{"compound": "Cu2RuW", "space_group": "Amm2, #38", "method": "PET-OMat-S (machine-learned potential)", "min. optical phonon freq. at Γ (imag. as negative) [1/cm]": 86.14}
{"compound": "Ca2PdZn3", "space_group": "R-3m, #166", "method": "LDA", "near-Fermi-level density of states (DOS, window half-width ≈ 0.2 eV) [states/eV per atom]": 0.573}
{"compound": "AsBiMg2P2", "space_group": "P1, #1", "method": "SCAN+rVV10", "volume [Å^3/atom]": 24.1}
{"compound": "O6RuSrTe", "space_group": "P312, #149", "system": "-2.4% uniaxial strain along [0001]", "method": "HSE06", "lattice constant a [angstrom]": 5.238, "cell parameter along the c axis [angstrom]": 5.252, "ρ [g/cm³]": 5.486, "mean distance to the closest neighbouring atom [angstrom]": 2.001, "d_min(Ru–first shell) [angstrom]": 1.986, "longest Ru–X distance (X = first-shell neighbor) [angstrom]": 1.986}
{"compound": "Hf2N2O", "space_group": "I4/mmm, #139", "method": "HSE06", "computed bandgap energy [eV]": 3.02}
{"compound": "B2 AlRu", "space_group": "Pm-3m, #221", "system": "+1% biaxial strain in the (110) plane, other dimensions held", "method": "r²SCAN-L", "computed bandgap energy [eV]": 0.00, "experiment": "unstrained AlRu (Pm-3m): band gap 0 eV (metallic, no gap)"}
{"compound": "BaMgCu2V2O8", "space_group": "P-3", "method": "PBEsol+DMFT", "computed bandgap energy [eV]": 1.16}
{"compound": "ordered Cd0.75Zn0.25Se", "space_group": "P-4m2, #115", "method": "evGW0@r²SCAN", "computed lowest direct band-gap energy E_dir [eV]": 1.662}
{"compound": "CaMnF6", "space_group": "R-3", "method": "r2SCAN", "remark": "doubtful: it relaxed to a cell whose proportions differ from the given one's by over 8%; without LO-TO splitting", "top zone-centre optical mode [1/cm]": 631}
{"compound": "BiSSbSe2", "space_group": "Cm, #8", "method": "rVV10", "remark": "doubtful: the gap is so narrow that the bands may be inverted", "conduction-band effective mass [m0]": 0.18}
{"compound": "Al2InN6Sc3", "space_group": "Pmmm, #47", "method": "PBEsol", "remark": "doubtful", "total (electronic + ionic) dielectric constant": 125.8}
{"compound": "Ni2CuAl", "space_group": "P4/mmm", "method": "PBEsol", "near-Fermi-level density of states (DOS, window half-width ≈ 0.2 eV) [states/eV per atom]": 0.262, "avg. Fermi velocity vF [10⁵ m/s]": 4.327, "modulus of rigidity (Hill average) [GPa]": 90.50, "aggregate Young's modulus Y (VRH) [GPa]": 234.2, "elastic modulus C11 [GPa]": 276.6, "elastic modulus C12 [GPa]": 125.0}
{"compound": "O8TiW2", "space_group": "P-3m1, #164", "method": "N12", "remark": "doubtful: it includes the strain energy of another functional's geometry", "enthalpy of formation [eV per atom]": -2.28}
{"compound": "C3Mo2Ta2", "space_group": "R3m, #160", "method": "r2SCAN", "ρ [g/cm³]": 11.93, "mean distance to the closest neighbouring atom [angstrom]": 2.167, "lattice constant a [angstrom]": 3.064, "cell parameter along the c axis [angstrom]": 30.28, "mean distance between the Mo site and its first-shell neighbors [angstrom]": 2.176}
{"compound": "AgCu4In", "space_group": "Cmmm, #65", "method": "HSE06", "bulk modulus K [GPa]": 106}
{"compound": "Y3Rh2Ag", "space_group": "P4/mmm", "system": "+0.75% biaxial strain in the (001) plane", "method": "HSE06", "remark": "doubtful", "near-Fermi-level density of states (DOS, window half-width ≈ 0.2 eV) [states/eV per atom]": 0.713, "total energy per atom referenced to zero strain [meV/atom]": 1.323}
{"compound": "CrNb5", "space_group": "Cmmm, #65", "system": "at 20 GPa", "method": "PET-OMat-S (machine-learned potential)", "remark": "without LO-TO splitting", "top zone-centre optical mode [1/cm]": 286}
{"compound": "CGe3Si2", "space_group": "P3m1, #156", "method": "HISS", "bulk modulus K [GPa]": 107}
{"compound": "KAgAlF6", "space_group": "C2", "method": "r²SCAN+SOC", "enthalpy of formation [eV per atom]": -2.79}
{"compound": "PbS4Sn2Zn", "space_group": "Cm, #8", "system": "-3% biaxial strain in the (100) plane", "method": "r2SCAN", "volume [Å^3/atom]": 25.0}
{"compound": "O4ScTa", "space_group": "I-4m2, #119", "system": "-1.5% uniaxial strain along [001]", "method": "DD-RSH-CAM", "computed lowest direct band-gap energy E_dir [eV]": 5.481}
{"compound": "InNaS2", "space_group": "P-3m1, #164", "method": "PET-OMat-S (machine-learned potential)", "min. optical phonon freq. at Γ (imag. as negative) [1/cm]": 94.32}
{"compound": "ordered Cd0.5Hg0.25Zn0.25S", "space_group": "R3m, #160", "system": "+2% uniaxial strain along [1-100]", "method": "Stillinger-Weber (force field)", "remark": "without LO-TO splitting", "top zone-centre optical mode [1/cm]": 439}
{"compound": "Au2NbZr5", "space_group": "P-4m2, #115", "method": "r2SCAN", "ρ [g/cm³]": 9.645, "mean distance to the closest neighbouring atom [angstrom]": 2.789, "lattice constant a [angstrom]": 5.469, "cell parameter along the c axis [angstrom]": 5.428, "average distance from the Nb site to its 2 nearest neighbors [angstrom]": 2.714}
{"compound": "C2PSiW4", "space_group": "P-6m2, #187", "method": "HSE06", "computed bandgap energy [eV]": 0.00}
{"compound": "AuPb", "space_group": "P21/m, #11", "method": "PBEsol", "remark": "doubtful", "avg. Fermi velocity vF [10⁵ m/s]": 9.528}
{"compound": "Bi4MgO8", "space_group": "P-1, #2", "system": "-2% biaxial strain in the (001) plane", "method": "PBEsol", "volume [Å^3/atom]": 14.7}
{"compound": "Cr3N2", "space_group": "R-3m", "system": "-2.4% uniaxial strain along [1-100]", "method": "PBEsol", "min. optical phonon freq. at Γ (imag. as negative) [1/cm]": 180.0}
{"compound": "ordered Cd0.2Mg0.8O", "space_group": "I-4m2, #119", "method": "PBEsol", "remark": "doubtful", "reciprocal of the direction-averaged inverse hole effective mass [m0]": 1.438}
{"compound": "MoP", "space_group": "Cmcm", "system": "on the lattice of CrP", "method": "PBEsol", "near-Fermi-level density of states (DOS, window half-width ≈ 0.2 eV) [states/eV per atom]": 0.484, "avg. Fermi velocity vF [10⁵ m/s]": 5.857}
{"compound": "AsCu3S2Se2", "space_group": "C2, #5", "method": "MS1", "volume [Å^3/atom]": 19.8}
{"compound": "Mg6O8Pb", "space_group": "Fm-3m, #225", "method": "PBEsol", "volume [Å^3/atom]": 10.7}